Calculated properties

- Mg3N2 in R-3c: DFT (PBEsol) volume per atom 12.0 A^3/atom
- RbSc5Te8 in C2/m, -2% uniaxial strain along [100]: DFT (PBEsol) volume per atom 30.1 A^3/atom
- Co₂Ag₂Ir₃ in #8, +0.8% biaxial strain parallel to (001): hybrid DFT (HSE06) (remark: doubtful: it relaxed to a cell whose proportions differ from the given one's by over 8%) volume per atom 14.9 A^3/atom
- hexagonal CdSe: DFT (r2SCAN) volume per atom 28.9 A^3/atom [observed: volume = 28.05 Å³/atom (diffraction)]